AlB2-type NbB2 (P6/mmm), Fe substituting for Nb, 1 in 8 / optPBE-vdW (remark: doubtful: this method may have relaxed the cell to another structure than the given one) / substitution energy E_sub: 2.09 eV
Al3GaPSb3 (Pm) / PET-OMat-S (machine-learned potential) / Voigt–Reuss–Hill shear modulus: 29.36 GPa / Hill Young's modulus EH: 74.15 GPa / largest normal-mode wavenumber at the simulation cell's Brillouin-zone center: 407.5 cm^-1 / mixing energy relative to Ga4PSb3 and Al4PSb3 in the R3m structure: 13.03 meV per atom / Poisson's ratio νH in the Hill approximation: 0.263 / Vickers hardness HV from an empirical formula: 4.433 GPa
LaBiO2Se (P21/m) / DFT (r2SCAN) / enthalpy of formation: -2.20 eV atom⁻¹
Sc2Zr2BiAs (I4mm), neutral Zr-on-Bi antisite (ZrBi), 30-atom cell, from the pure elements / PET-MAD-S 1.6 (machine-learned potential) / E_f: 3.24 eV
2H-CuAlO2 (P63/mmc), Ta substituting for Cu, 25% Ta / DFT (r2SCAN) / length of lattice vector a: 2.853 Å / c lattice constant: 11.57 Å / mean dopant–neighbour distance over the 2 closest atoms: 2.138 Å / volumetric strain based on volume per atom: 3.023 %
FeCo5Al4 (P4/mmm) / DFT (r2SCAN) / enthalpy of formation: -0.48 eV atom⁻¹
TlHgGaF6 (P312) / SevenNet-l3i5 (machine-learned potential) / bulk modulus B0: 29 GPa
Ag5Pb2O6 (P-31m), Fe incorporated on the Ag sublattice (FeAg) (3-fold site), 1 in 10 / DFT (PBEsol) / substitution energy E_sub: -1.06 eV
(11-20)-oriented In2Ga2BAs5 surface (R3m), 8.0 Å film / r2SCAN+D3(BJ) / calculated band gap Eg: 1.00 eV
Y3Ag2Al (P4/mmm), Zn incorporated on the Ag sublattice (ZnAg), 1 in 8 / DFT (PBEsol) / substitution energy E_sub: 0.00 eV
La3Co2Ge4 (C2/m) / DFT (LDA) / N(E) within ~0.4 eV of EF: 0.675 states/eV per atom
Hf2CuGa2 (P4/mbm) / DFT (PBEsol) / atomic volume: 16.7 A^3/atom
(100)-oriented YGe surface (Pnma), 11.8 Å film / hybrid DFT (HSE06) (remark: doubtful: it includes the strain energy of another functional's geometry) / surface energy γ: 1.63 J/m^2
CaIn2SnBi2 (Pmc2_1) / hybrid DFT (HSE06) / calculated band gap Eg: 0.00 eV
Sr3Cu2In4 (C2/m), (110) surface, 12.9 Å film / AM05 (remark: doubtful: it includes the strain energy of another functional's geometry) / surface energy γ: 0.84 J/m^2
Al8P7As (Pm), neutral H interstitial (H_i), 32-atom cell / DFT (r2SCAN) / largest atomic shift in the host crystal: 0.083 Å
MgCd3S3Se (Pmmm) / DFT (r2SCAN) / bulk modulus B0: 79 GPa
TiNi3Ge2 (P6_3/mmc), Si incorporated on the Ge sublattice (SiGe), 1 in 12 / DFT (r2SCAN) / length of lattice vector a: 3.995 Å / c lattice constant: 10.85 Å / mean dopant–neighbour distance over the 10 closest atoms: 2.523 Å / volumetric strain based on volume per atom: -0.499 %
MgAu2Bi (P4/mmm), neutral Bi vacancy, 32-atom cell / MS0 / N(E) within ~0.4 eV of EF: 0.346 states/eV per atom
FeCo3Ga2 (P4/mmm), (101) surface, 5.4 Å film / hybrid DFT (HSE06) / calculated band gap Eg: 0.00 eV
Sr2LuBiO6 (C2/m), neutral Lu-on-Sr antisite, 30-atom cell, from the pure elements / SevenNet-0 (machine-learned potential) / E_f: -1.79 eV
Zr3Ti5N8 (R-3m), C incorporated on the N sublattice (CN) (site 3 of 4), 12.5% C / r2SCAN+SOC / N(E) within ~0.4 eV of EF: 0.361 states/eV per atom
IrRh4Al5 (P4/mmm), neutral H interstitial, 40-atom cell, from the pure elements / r2SCAN+SOC (remark: doubtful: it includes the strain energy of another functional's geometry) / E_f: 1.46 eV
GdCuGa3 (I4mm) / DFT (PBEsol) / length of lattice vector a: 4.099 Å / c lattice constant: 10.39 Å / mass density: 8.178 g cm⁻³ / avg. NN distance rNN: 2.499 Å / closest atom–atom distance: 2.318 Å [experiment: a = 4.119, c = 10.533 Å (293 K, diffraction)]
YRu4P2 (P4_2/mnm) / PET-MAD-S 1.6 (machine-learned potential) / bulk modulus B0: 185 GPa
RuCu3Al6 (P3m1), Si incorporated on the Al sublattice (SiAl) (site 3 of 6), 1 in 24 / HSEsol / N(E) within ~0.4 eV of EF: 0.166 states/eV per atom
HfGe3O8 (P2/m), neutral missing O atom (VO) (site 2 of 4), 48-atom cell, from the pure elements / DFT (PBEsol) / E_f: 4.67 eV
K4H3F (I4/mmm), neutral missing H atom (VH) (site 2 of 2), 32-atom cell / DFT (r2SCAN) / average outward breathing displacement of the defect's nearest neighbours: 0.067 Å / largest atomic shift in the host crystal: 0.074 Å
Ca2NH (calcium nitride hydride) (Fd-3m) / hybrid DFT (HSE06) / calculated width of the largest electronic gap close to EF: 2.445 eV / calculated energy gap between occupied and unoccupied states: 2.445 eV
W3MoS4Te4, sheet / BEEF-vdW / CBM depth below vacuum: 4.04 eV
LiCu2AgCl4 (I-4) / WC (remark: doubtful: it includes the strain energy of another functional's geometry) / mixing energy relative to LiAg3Cl4 and LiCu3Cl4 in the I-42m structure: 3.476 meV per atom
Hf2PtSe3Te3, two-dimensional (2D) nanosheet / DFT (r2SCAN) / length of lattice vector a: 3.884 Å / lattice parameter b: 19.70 Å / separation of the outermost nuclei along the surface normal: 3.592 Å